DFT results

NaPd₄Si₄ in I4/m by DFT (r2SCAN) → volume 18 Å³/atom
Nb₂CSeS in P321 by r²SCAN+rVV10 → volume 17 Å³/atom
Cu₃Ga₄Al₇O₁₈ in C2/m by DFT (r2SCAN) → volume 10 Å³/atom
CuGaCl₄ in I4̄ by DFT (r2SCAN) → volume 25 Å³/atom [expt.: CuGaCl4 (P-42c): volume = 24.90 Å³/atom (288 K, diffraction)]
HfW₂O₆ in Pnma by DFT (r2SCAN) → volume 12 Å³/atom
N₂O in Pnma by rev-vdW-DF2 → volume 16 Å³/atom
ScHfAl in Cmmm by DFT (r2SCAN) → volume 20 Å³/atom
YNb₃O₆ in P6₃22 by DFT (r2SCAN) → volume 13 Å³/atom
pyrochlore Y₂Hf₂O₇ in Fd3̄m by r²SCAN+rVV10 → volume 13 Å³/atom
Hf₃N₄ in Pnma by DFT (r2SCAN) → volume 12 Å³/atom [expt.: Hf3N4 (I-43d): volume = 10.75 Å³/atom (diffraction)]
Ni₂InSi₂ in I4/mmm by r²SCAN+rVV10 → volume 15 Å³/atom
Cu₂CdSiS₄ in P1̄ by r²SCAN+rVV10 → volume 20 Å³/atom [expt.: Cu2CdSiS4 (Pmn21): volume = 19.24 Å³/atom (diffraction)]
YGaS2 in R-3m by r²SCAN+rVV10 → volume 24 Å³/atom
LiCd2InTe4 in I-4 by HSE06+D3 → volume 32 Å³/atom
PdPbBi in P2₁3 by DFT (r2SCAN) → volume 26 Å³/atom
ScNbFeAl3 in R3m by DFT (r2SCAN) → volume 16 Å³/atom
K₂TiTe₃ in C2/m by r²SCAN+rVV10 → volume 33 Å³/atom
CuZn₆AlTe₂S₆ in Cm by DFT (r2SCAN) → volume 21 Å³/atom
CsNi₂₀Sn₄Te₈ in P4/mmm by r²SCAN+rVV10 → volume 21 Å³/atom
K₁₅Sc₇Ir₈O₃₀ in Cm by hybrid DFT (HSE06) → volume 13 Å³/atom
MgZn₄Al₆TiO₁₆ in R3̄m by DFT (r2SCAN) → volume 10 Å³/atom
TaNb₂WSe₈ in Imm2 by vdW-DF-cx → volume 21 Å³/atom
Ni₂CuZn in P4/mmm by DFT (r2SCAN) → volume 11 Å³/atom
AuI in P3₂21 by HSE06+D3 → volume 31 Å³/atom [expt.: AuI (P42/ncm): volume = 32.48 Å³/atom (diffraction)]
TiNi₆Pt₄ZnAl₈ in P4/mmm by DFT (r2SCAN) → volume 13 Å³/atom
LiRhAl₂ in R3̄m by DFT (r2SCAN) → volume 14 Å³/atom [expt.: LiRhAl2 (Fm-3m): volume = 13.35 Å³/atom (diffraction)]
ScSe₃ in P4/ncc by rev-vdW-DF2 → volume 21 Å³/atom
Cd₄Al₆Te₁₃ in I4̄3m by r²SCAN+rVV10 → volume 37 Å³/atom
La2MgO4 in I4/mmm by hybrid DFT (HSE06) → volume 15 Å³/atom
YTiSi in P4/nmm by DFT (PBEsol) → volume 20 Å³/atom
ThSiC₂ in P2₁/c, non-spin-polarized by DFT (r2SCAN) → volume 17 Å³/atom
Ti₆N₇ in P3̄m1 by DFT (r2SCAN) → volume 9 Å³/atom